Q: What does r²SCANh give for NbPO$_5$ (niobium oxyphosphate) [C2]?
A: The volume is 11 Å³/atom.
When NbPO5 (P4/n) is measured, the volume is 11.97 Å³/atom (diffraction).

Task: estimate the r2SCAN result for Ag$_2$SeO$_2$ [R$\bar{3}$m].
Answer: bulk modulus 43 GPa

Task: estimate the r2SCAN result for FeNiGe [Pnma] (no spin).
Answer: volume 11 Å³/atom

Q: What does r²SCAN+rVV10 give for CaLuAgTe$_3$ [Pnma]?
A: The energy of formation is -1.3 eV/atom.

Task: estimate the r2SCAN result for BaAlRhO$_4$ [P4/nmm].
Answer: net moment 0.0 μB/atom

Q: What does r2SCAN give for Hf2Ni9Ge [P4/mmm]?
A: The energy of formation is -0.4 eV/atom.

Task: estimate the r2SCAN result for TlAuO$_2$ [Cmcm].
Answer: energy of formation -0.4 eV/atom

Q: What does r2SCAN give for a (101)-oriented surface of SbSI (antimony sulfoiodide) [Pnma]?
A: The surface energy is 0.1 J/m2.